La2ZrS5 (Pnma) by r²SCANh => cell parameter a 11.594 Å, b-axis length 8.213 Å, length of lattice vector c 7.440 Å; vs lab value: a = 11.478, b = 8.201, c = 7.38 Å (100 K, diffraction, on the paper's own axes)
scheelite-type BaMoO4 (I41/a) by rVV10 => cell parameter a 5.631 Å, length of lattice vector c 12.801 Å; vs lab value: a = 5.584, c = 12.822 Å (scheelite, tetragonal, 300 K, powder XRD)
D022 VPt3 by optB88-vdW => cell parameter a 3.892 Å, length of lattice vector c 7.936 Å; vs lab value: a = 3.861, c = 7.824 Å (diffraction)
Ca3Al2Si3O12 garnet by PBE0 => cell parameter a 11.847 Å; vs lab value: a = 11.85 Å (garnet, synthetic, anhydrous)
Heusler Co2FeSi by r²SCAN+rVV10 => cell parameter a 5.586 Å; vs lab value: a = 5.647 Å (L2_1 full-Heusler)
Rh2S3 (Pbcn) by r2SCAN => cell parameter a 8.523 Å, b-axis length 6.012 Å, length of lattice vector c 6.171 Å; vs lab value: a = 8.462, b = 5.985, c = 6.138 Å (diffraction, on the paper's own axes)
B27 titanium monosilicide by r²SCAN-L => cell parameter a 6.518 Å, b-axis length 3.632 Å, length of lattice vector c 4.980 Å; vs lab value: a = 6.55, b = 3.64, c = 4.99 Å (published cell of synthetic TiSi, on the paper's own axes)
K2EuSiSe5 (P21/c) by LDA => cell parameter a 11.409 Å, b-axis length 9.590 Å, length of lattice vector c 8.573 Å, crystallographic angle β 90.14 degrees
AgAuTe4 (P2/c) by revTPSS => cell parameter a 8.869 Å, b-axis length 4.455 Å, length of lattice vector c 10.149 Å, crystallographic angle β 124.01 degrees; vs lab value: b = 4.478 Å (X-ray structure refinement, on the paper's own axes)
barium zinc pyrophosphate (P-1) by PBE => cell parameter a 5.377 Å, b-axis length 7.612 Å, length of lattice vector c 7.666 Å, unit-cell parameter α 102.79 degrees, crystallographic angle β 93.55 degrees, lattice angle γ 94.00 degrees
Nb3Br8 (R-3m) by optB86b-vdW => cell parameter a 7.077 Å, length of lattice vector c 38.816 Å; vs lab value: a = 7.08, c = 38.975 Å (β)
Ta4AlC3 (P6_3/mmc) by RPBE => cell parameter a 3.152 Å, length of lattice vector c 24.369 Å; vs lab value: a = 3.087, c = 23.7 Å (β (413 MAX phase))
B4 zinc oxide by AM05 => cell parameter a 3.236 Å, length of lattice vector c 5.222 Å; vs lab value: a = 3.249, c = 5.205 Å (wurtzite, synthetic)
H-form phosphorus pentoxide by optB88-vdW => cell parameter a 10.009 Å, length of lattice vector c 13.536 Å; vs lab value: a = 10.229, c = 13.526 Å (diffraction)
tetragonal CsPb2Br5 by BEEF-vdW => cell parameter a 8.733 Å, length of lattice vector c 15.936 Å; vs lab value: a = 8.48, c = 15.25 Å (body-centered tetragonal, 300 K)
hafnium indium carbide MAX phase by AM05 => cell parameter a 3.286 Å, length of lattice vector c 14.715 Å; vs lab value: a = 3.31 Å (powder, X-ray diffraction)
CsCl-type thallium bromide (Pm-3m) by vdW-DF3-opt2 => cell parameter a 3.957 Å; vs lab value: a = 3.97 Å (cubic)
sphalerite-type cadmium selenide by r2SCAN => cell parameter a 6.135 Å; vs lab value: a = 6.05 Å (sphalerite, 298 K)
CsCl-type ruthenium aluminide by PBE => cell parameter a 3.004 Å; vs lab value: a = 2.992 Å (quoted from Fleischer et al.)
A15 vanadium-gallium by PBE+D3 => cell parameter a 4.716 Å; vs lab value: a = 4.816 Å (A15)
tetragonal yttrium phosphate by B3LYP => cell parameter a 6.956 Å, length of lattice vector c 6.059 Å; vs lab value: a = 6.885, c = 5.982 Å
pyrite-type silicon diphosphide (Pa-3) by PBE+D3 => cell parameter a 5.668 Å; vs lab value: a = 5.691 Å (diffraction)
Sr-åkermanite (Sr2MgSi2O7) (P-421m) by r2SCAN => cell parameter a 8.013 Å, length of lattice vector c 5.163 Å; vs lab value: a = 8.01, c = 5.164 Å (powder X-ray diffraction)
A15 V3Ir (Pm-3n) by revPBE+D3 => cell parameter a 4.698 Å; vs lab value: a = 4.788 Å (A15)
pyrochlore lanthanum hafnate by vdW-DF2 => cell parameter a 11.006 Å; vs lab value: a = 10.753 Å (pyrochlore, powder, calcined at 1200 °C, synchrotron XRD)
beryl (Be3Al2Si6O18) by revPBE => cell parameter a 9.356 Å, length of lattice vector c 9.314 Å; vs lab value: a = 9.215, c = 9.192 Å (beryl)
EuBiW2O9 (Pnma) by optB88-vdW => cell parameter a 32.736 Å, b-axis length 5.712 Å, length of lattice vector c 3.983 Å; vs lab value: a = 32.295, b = 5.652, c = 3.985 Å (293 K, diffraction, on the paper's own axes)
bismuth selenoiodide (Pnma) by r²SCAN+rVV10 => cell parameter a 8.795 Å, b-axis length 4.226 Å, length of lattice vector c 10.663 Å; vs lab value: a = 8.707, b = 4.22, c = 10.584 Å (on the paper's own axes)
C14 Laves phase HfMn2 by r2SCAN => cell parameter a 5.154 Å, length of lattice vector c 8.262 Å; vs lab value: a = 5.007, c = 8.237 Å (MgZn2 type (C14))
Li2Mo2O5(SeO3)2 (Pmn21) by revPBE => cell parameter a 8.539 Å, b-axis length 17.387 Å, length of lattice vector c 20.113 Å
Bi3FeMo2O12 (C2/c) by BLYP => cell parameter a 17.297 Å, b-axis length 12.124 Å, length of lattice vector c 5.412 Å, crystallographic angle β 107.67 degrees
D024 HfPd3 by r2SCAN => cell parameter a 5.620 Å, length of lattice vector c 9.228 Å; vs lab value: a = 5.606, c = 9.211 Å (TiNi3 type)